rhombohedral HfO6Pb2Ti (R3m) by PBEsol (remark: without LO-TO splitting) => highest Γ-point phonon frequency 809 cm^-1
tetragonal BaHf4O12PbSr2 (I4/mmm), (001) in-plane biaxial strain of -0.5% by PBEsol => computed energy gap 3.6 eV
orthorhombic HfO8Ti3 (C222), under uniaxial strain of +2.4% in the [010] direction, other dimensions fixed by GFN1-xTB (tight binding) => E(ε) − E(0) 2.031 meV per atom, uniaxial stress (tension positive) 2.531 GPa
tetragonal Al8Cu2NiTi (P422) by PBEsol => N(E) within ~0.4 eV of EF 0.446 states/eV per atom
orthorhombic LaSb2 (lanthanum diantimonide) (Cmce), (001) in-plane biaxial strain of +2.4% by PET-OMat-S (machine-learned potential) => volume 32 Å³/atom
tetragonal ClNPt2 (P42), (001) in-plane biaxial strain of +0.5% by PBE => unit-cell edge length a 7.549 angstrom, lattice constant c 5.935 angstrom, mass per unit volume 8.634 g cm⁻³, ⟨dNN⟩ 2.014 angstrom, shortest Cl nearest-neighbour distance 2.330 angstrom, maximum first-shell Cl–neighbour separation r_max 2.487 angstrom
spinel manganese(IV) oxide by PBEsol => maximum local spin moment 2.812 μ_B [experiment: MnO2 (rutile, P42/mnm): ordered moment 2.34 μB (for Mn, neutron scattering)]
Cd5HgS2Se4 (P3m1), +1.6% biaxial strain in the (0001) plane by PBE => unit-cell edge length a 4.402 angstrom, lattice constant c 20.94 angstrom, mass per unit volume 5.400 g cm⁻³, ⟨dNN⟩ 2.645 angstrom, shortest Hg nearest-neighbour distance 2.650 angstrom, maximum first-shell Hg–neighbour separation r_max 2.724 angstrom
orthorhombic As2LaLiMg (Pmmm), under 5 GPa pressure by optB86b-vdW (remark: doubtful) => N(E) within ~0.2 eV of EF 0.333 states/eV per atom
cubic MoPtSi (F-43m) by PBE => lowest optical phonon frequency at Γ (imaginary shown as negative) 211.2 cm^-1
chalcopyrite ZnGeAs2 (I-42d), +4.5% biaxial strain in the (001) plane by r2SCAN => E(ε) − E(0) 28.74 meV per atom, mean in-plane stress σ∥ (positive = tensile) 4.264 GPa
trigonal CHgOZr (P3m1) by MACE-MPA-0 (machine-learned potential) => ΔHf -0.6 eV per atom
hcp elemental cadmium, (0001) in-plane biaxial strain of -1% by MACE-MPA-0 (machine-learned potential) (remark: without LO-TO splitting) => highest Γ-point phonon frequency 83 cm^-1
α-beryllium dichloride, +1.5% [001] uniaxial strain by r²SCAN+D3(BJ) => harmonic mean of the directional hole effective masses 2.748 m_e, E(ε) − E(0) 0.936 meV per atom, uniaxial stress (tension positive) 1.125 GPa
orthorhombic GeO8SiSn2 (Pmmm), (100) in-plane biaxial strain of -1% by MACE-MPA-0 (machine-learned potential) => volume 11 Å³/atom
monoclinic K6Mn2O7 (P21/c) by PBE+U => net magnetization 0.0 μB per atom